Simulation summary

LaFeO3 (R-3c) / PBE / N(E) within ~0.2 eV of E_F: 0.515 states/eV per atom / near-E_F spin polarization: -54.67 % / maximum local spin moment: 2.709 μ_B [experimental value: LaFeO3 (orthorhombic perovskite, Pnma): ordered moment = 3.9 μB (for Fe)]
Li2AgPb (F-43m) / rev-vdW-DF2 / N(E) within ~0.2 eV of E_F: 0.274 states/eV per atom / average electron speed at the Fermi level: 10.01 10⁵ m/s
GePb4C4Sn (Imm2) / PBEsol / N(E) within ~0.2 eV of E_F: 0.158 states/eV per atom
LaI2, 2D sheet / PBE / N(E) within ~0.2 eV of E_F: 0.382 states/eV per atom
NbOs2 (Fd-3m) / SCAN / N(E) within ~0.2 eV of E_F: 0.925 states/eV per atom
Cs2AuBiBr6 (P4/mmm), at 2 GPa / WC (remark: doubtful) / N(E) within ~0.2 eV of E_F: 0.143 states/eV per atom
Fe2CoPtNi4 (Pmm2) / optB88-vdW / N(E) within ~0.2 eV of E_F: 0.678 states/eV per atom / near-E_F spin polarization: -52.49 % / maximum local spin moment: 2.892 μ_B
TiVGe4 (F222), -0.8% biaxial strain in the (001) plane / PBEsol / N(E) within ~0.2 eV of E_F: 0.404 states/eV per atom / average in-plane stress (tensile positive): -2.013 GPa
TiWO4 (I-4m2), on the lattice of NbWO4 / MS2 / N(E) within ~0.2 eV of E_F: 0.384 states/eV per atom
ScV2N2Br (P-6m2) / PW91 / N(E) within ~0.2 eV of E_F: 0.756 states/eV per atom / shear modulus (VRH average): 58.87 GPa / Hill-averaged Young's modulus: 155.8 GPa / C11: 265.1 GPa / C12: 56.25 GPa / C13: 82.98 GPa
TaNbS2Se2, 2D sheet / PBEsol (remark: doubtful) / N(E) within ~0.2 eV of E_F: 0.514 states/eV per atom
WMoGeSi3 (Amm2), +1% uniaxial strain along [100] / PBEsol (remark: doubtful) / N(E) within ~0.2 eV of E_F: 0.110 states/eV per atom
MoAg (P4/mmm) / r2SCAN+rVV10 / N(E) within ~0.2 eV of E_F: 0.666 states/eV per atom / average electron speed at the Fermi level: 6.143 10⁵ m/s
In4AlN2Sb3 (R3m) / PBEsol (remark: doubtful) / N(E) within ~0.2 eV of E_F: 0.204 states/eV per atom
TcO2 (I4_1/amd) / PBE / N(E) within ~0.2 eV of E_F: 0.824 states/eV per atom / total-energy difference E − E_P21/c: 277.3 meV atom⁻¹
NbVC2 (P4/mmm) / PBE / N(E) within ~0.2 eV of E_F: 0.508 states/eV per atom / average electron speed at the Fermi level: 5.131 10⁵ m/s
ZrPtSi2 (Pmma), on the lattice of TiPtSi2 / revPBE / N(E) within ~0.2 eV of E_F: 0.535 states/eV per atom
SbVP2I2 (P-6m2) / revPBE / N(E) within ~0.2 eV of E_F: 0.569 states/eV per atom
Nb4CrN5 (C2/m) / PBE / N(E) within ~0.2 eV of E_F: 0.498 states/eV per atom / near-E_F spin polarization: 6.67 % / maximum local spin moment: 2.038 μ_B
TiCu (P-6m2) / r²SCAN / N(E) within ~0.2 eV of E_F: 1.119 states/eV per atom / average electron speed at the Fermi level: 2.915 10⁵ m/s
PdPtAl4 (R-3m), at 7.5 GPa / LDA / N(E) within ~0.2 eV of E_F: 0.388 states/eV per atom
cubic ZrN, +2.4% biaxial strain in the (001) plane, other dimensions held / PBEsol / N(E) within ~0.2 eV of E_F: 0.344 states/eV per atom / average electron speed at the Fermi level: 9.804 10⁵ m/s / strain energy per atom: 27.28 meV atom⁻¹ / average in-plane stress (tensile positive): 14.34 GPa
WZrN2 (P6_3/mmc), on the lattice of WMoN2 / PBE / N(E) within ~0.2 eV of E_F: 0.450 states/eV per atom
Au2AgIn2 (P3m1) / PBE+D3(BJ) (remark: doubtful) / N(E) within ~0.2 eV of E_F: 0.333 states/eV per atom